crystal, space group, case, method, remark, result, measured
CuInSb (copper indium antimonide), P4/nmm, at the lattice parameters of AuInSb, r2SCAN, doubtful, Drude plasma energy (in the basal plane) 7.366 eV; Drude plasma energy (along c) 6.263 eV, -
TiP₂O₆F₂, P3̄m1, biaxially strained by -0.75% in the (0001) plane, r2SCAN+D3(BJ), -, "energy relative to the unstrained cell 1.167 meV/atom; mean in-plane stress, positive in tension -1.981 GPa", -
In₃Al₃P₅Sb, P3m1, -, PBEsol, -, energy of formation -0.28 eV/atom, -
PdCu4, I4/m, +1.5% uniaxial strain along [001], MEAM (force field), -, "energy relative to the unstrained cell 0.651 meV/atom; uniaxial stress, positive in tension 1.190 GPa", -
fluorite-type PtSn₂, -, -, PET-OMAD-S (machine-learned potential), -, shear modulus (Hill average) 14.30 GPa; Young's modulus (Hill average) 40.81 GPa; elastic constant C11 122.8 GPa; elastic constant C12 77.64 GPa; elastic constant C44 10.46 GPa; Poisson's ratio (Hill average) 0.427, -
scheelite-type ScVO4, I41/a, -, r2SCAN+D3(BJ), without LO-TO splitting, top optical phonon 844 cm-1, "highest zone-centre phonon 826.1 cm⁻¹ (powder, Raman)"
CsSnGaF₆ (cesium tin gallium fluoride), P1, -, SG4, doubtful, hole mass (harmonic mean over directions) 2.543 m_e, -
TaNb2N5, Cmc21, -, PBE0+SOC, -, theoretical band gap 2.62 eV, -
CaHfSi₂O₇, C2, -, TASK, -, mean electron mass 2.37 m_e, -
W₂CSi, Pmm2, -, PET-MAD-S 1.6 (machine-learned potential), -, volume 13.0 Å³/atom, -
NaCl-type tungsten mononitride, -, -, PBEsol, -, density 16.34 g/cm³; mean distance to the nearest neighbour 2.158 Å; lattice constant a 4.317 Å; shortest distance from W to another atom 2.158 Å, "a = 4.12 Å (cubic, powder X-ray diffraction); WN (phase not stated): density 15940 kg/m³"
Ba₄Ge₂SeS₇, P1, -, PBEsol, -, volume 27.1 Å³/atom, -
intermetallic BaCaAu₂Ag₂, P3̄m1, -, MS-B86bl, -, volume 26.1 Å³/atom, -
Al4AsSb3, Amm2, -, LDA, -, mean electron mass 0.09 m_e, -
BaSn2, Fd-3m, -, r2SCAN, -, "Drude plasma energy (mean over directions) 3.826 eV; resistivity times mean free path, ρλ (mean over directions) 27.99 10⁻¹⁶ Ω m²", -
intermetallic Ag₈Al, I4/mmm, -, EAM (force field), -, elastic constant C44 44.54 GPa; Poisson's ratio (Hill average) 0.364; longitudinal speed of sound in a polycrystal 3.801 km/s; transverse speed of sound in a polycrystal 1.756 km/s; elastic Debye temperature 229.1 K, -
intermetallic Sc₄AlGa₃, Cm, -, LDA, -, volume 18.5 Å³/atom, -
intermetallic Mg₃Sc₃Rh₂, P6̄2m, -, PBEsol, -, volume 19.3 Å³/atom, -
YNiSb (yttrium nickel antimonide), P6₃/mmc, -, PBEsol, "doubtful: the k-mesh, or the interpolation on it, may be too coarse", density of states within about 0.2 eV of the Fermi level 0.405 states/eV per atom, -
Au₂SnSb (gold tin antimonide), R3̄m, -, optB88-vdW, -, bulk modulus 68 GPa, -
Cu₂PbGe₃As₆, P1, -, MACE-MPA-0 (machine-learned potential), -, energy of formation 0.01 eV/atom, -
Ga₄AlBN₆, R3, under uniaxial strain of -1% in the [0001] direction, DD-r2SCANH, -, theoretical smallest direct gap 4.781 eV, -
intermetallic LaTi₂In₃, P4/mmm, -, HSE06, doubtful: it includes the strain energy of another functional's geometry, energy of formation -0.27 eV/atom, -
MgSc₂HfO₆ (magnesium scandium hafnium oxide), R3̄, -, PBEsol, doubtful, hole mass (harmonic mean over directions) 2.812 m_e, -